Formula & Symmetry & Case & Method & Computed electronic band gap [eV] & measured \\
\hline
Cu1 In1 S1 Se1 & R3m, #160 & (11$\bar{2}$0) surface plane, thickness t = 8.0 Å & RPBE & 0.36 & bulk Cu1 In1 S1 Se1 (alloy, I-42d): band gap 1.2 eV \\